When SnIn3Ag4Au2 (Amm2) is calculated with DFT-LDA (remark: doubtful: it includes the strain energy of another functional's geometry), the formation energy referenced to the I4mm phases of AuAg2In2 and AuAg2Sn2 is 10.10 meV atom⁻¹.
We ran PET-OMat-S (machine-learned potential) on cubic aluminum nitride (F-43m) and found that its Voigt–Reuss–Hill shear modulus is 125.4 GPa, its VRH Young's modulus is 308.3 GPa, its second-order elastic constant C11 is 289.5 GPa, its second-order elastic constant C12 is 140.4 GPa, its second-order elastic constant C44 is 177.6 GPa and its VRH Poisson's ratio is 0.230. In experiments on AlN (P63mc), the shear modulus is 130 GPa (polycrystal, ultrasonic), the Young's modulus is 308 GPa (298 K) and the Poisson's ratio is 0.24 (ceramic).
We ran DFT-LDA on an isolated sheet of PtSnTiS6 (R3) (1 monolayer) (remark: doubtful) and found that its electron affinity χ is 5.93 eV.
We ran DFT (PBEsol) on a neutral Pt vacancy (next to 10 Pt and 2 Te) in Pt8Te (I4/mmm) (27-atom cell, Pt-rich) and found that its formation energy E_f is 0.28 eV.
We ran DFT (PBEsol) on the point defect Lu_Nb (next to 5 Au and 9 Nb) in Au2Nb3 (I4/mmm) (1 of 15 replaced) and found that its N(E) within ~0.4 eV of EF is 0.687 states/eV per atom.
When PdAu4Ag4 (I4/mmm) is calculated with r2SCAN+D3(BJ), the volume per atom is 16.7 Å^3/atom.
When TiRb2Cl4Br2 (I4/mmm) is calculated with r2SCAN meta-GGA (remark: doubtful), the orientationally averaged effective hole mass (harmonic average) is 1.373 m0.
We ran rev-vdW-DF2 on the (10-10) surface of Al2CuRu3 (P-3m1) (film thickness 10.9 Å) (remark: doubtful: it includes the strain energy of another functional's geometry) and found that its surface energy per unit area is 2.51 J/m2.